When TiSiO4 (C2) (ε_biax = +1% in the (001) plane) is calculated with PBEsol (remark: doubtful), the hole effective mass (harmonic mean over directions) is 1.857 m₀.
When NaBiO3 (R-3) (on the lattice of NaNbO3) is calculated with GLLB-SC, the conduction-band effective mass is 0.52 m₀.
When TaCoAl2 (I-4m2) is calculated with PBE, the DOS at EF is 0.611 states/eV per atom and the mean Fermi speed is 3.194 10⁵ m/s.
When In5Al2Sb7 (R3m) is calculated with MACE-MPA-0 (machine-learned potential), the enthalpy of formation is -0.12 eV atom⁻¹.
When AgPdNi2Si4 (Pm) is calculated with SevenNet-0 (machine-learned potential) (remark: doubtful: it relaxed to a cell whose proportions differ from the given one's by over 8%), the enthalpy of formation is -0.25 eV atom⁻¹.
We ran PBEsol+D3(BJ) on K4SnS4 (P-43m) (+0.75% biaxial strain in the (001) plane) and found that its elastic strain energy is 0.343 meV/atom and its average of the two in-plane principal stresses (tension taken as positive) is 0.375 GPa.
We ran PBE on KVSb4 (Pnma) and found that its largest local magnetic moment (spin contribution) is 1.500 μB.
When Mg2Y (P63/mmc) is calculated with PBEsol, the DOS within ~0.2 eV of EF is 0.953 states/eV per atom.
We ran PBE on ZrNbSi2 (Pmmm) and found that its mean atomic volume is 17.0 Å^3/atom.
When Al3B5N8 (Pmm2) is calculated with r²SCAN (remark: doubtful), the hole effective mass (harmonic mean over directions) is 1.254 m₀.
We ran PBE+U on LiCdNiF6 (P-31c) and found that its magnetic moment is 0.00 μB/atom.
When WSSe (P-3m1) (P-3m1-type order, 0% pairs of dissimilar atoms) is calculated with PBE (remark: doubtful: it includes the strain energy of another functional's geometry), the ΔE relative to the P-6m2 configuration is -0.041 meV/atom.
When a sheet of SnSe2 is calculated with PBE, the ionization potential (IP) is 5.65 eV.
We ran r²SCAN on a 2D sheet of W2MoS6 and found that its ionization potential (IP) is 5.94 eV.
We ran r²SCAN0 on TiSi2O6 (C2) and found that its calculated Eg^dir is 7.329 eV.
When Ge3Si11 (R3m) (-1% uniaxial strain along [0001]) is calculated with revTPSS (remark: doubtful: the gap is so narrow that the bands may be inverted), the conduction-band effective mass is 0.28 m₀.
When BiGaN2 (R-3m) is calculated with optB88-vdW, the DOS within ~0.2 eV of EF is 0.066 states/eV per atom.
We ran PBE+D3(BJ) on Zr2S3Te (P3m1) and found that its mean atomic volume is 23.3 Å^3/atom.
We ran PBE on YSc2Ga3N6 (Cm) (fixed YSc2In3N6 cell) and found that its hole effective mass (harmonic mean over directions) is 0.660 m₀.
When PtNiGe2 (P21/m) (+1% biaxial strain in the (001) plane) is calculated with SCAN, the DOS within ~0.2 eV of EF is 0.328 states/eV per atom.
We ran HSE06 on CdS (P63mc) and found that its calculated E_gap is 2.17 eV. In the lab, CdS (sphalerite, F-43m) shows a band gap of 2.42 eV (298 K).
When Cr4Mn3AgO12 (Im-3) is calculated with r²SCAN, the magnetic moment is 1.10 μB/atom.
When monoclinic AlNbO4 (C2/m) (+1.5% biaxial strain in the (100) plane) is calculated with PBE, the elastic strain energy is 4.885 meV/atom and the average of the two in-plane principal stresses (tension taken as positive) is 4.374 GPa.
We ran PBEsol on Hf3ZrS8 (Pmm2) and found that its mean atomic volume is 19.7 Å^3/atom.
When Nd2Co3B2C4 (Cmmm) is calculated with PBE, the mean atomic volume is 10.3 Å^3/atom.
When SrHfCu8Ge2 (Cmmm) (-2.4% biaxial strain in the (010) plane) is calculated with PBEsol, the maximum distance from Sr to its first-shell neighbors is 2.914 Å and the strain along the (010) plane normal is 2.102 %.
We ran vdW-DF-C09 on trigonal Te (P3121) (at 4.5 GPa) and found that its mean atomic volume is 29.7 Å^3/atom. In experiments on Te (P3121) at ambient pressure, the volume is 33.99 Å³/atom (diffraction).
When a 2D sheet of YCl3 is calculated with r²SCAN, the electron affinity (EA) is 3.12 eV.
We ran rSCAN on cubic perovskite SrNbO3 (Pm-3m) (remark: doubtful) and found that its DOS within ~0.2 eV of EF is 0.242 states/eV per atom.
We ran PBEsol on Ba4GaTaO8 (C2/m) (uniaxially strained by +1.2% along [100]) (remark: doubtful) and found that its conduction-band effective mass is 1.50 m₀.
When Rb2AgInCl6 double perovskite (ε_biax = -1.5% in the (001) plane) is calculated with LDA, the calculated E_gap is 0.60 eV.
When Lu2Mn3Sb3O14 (C2/m) is calculated with PBE+U, the magnetic moment is 0.64 μB/atom.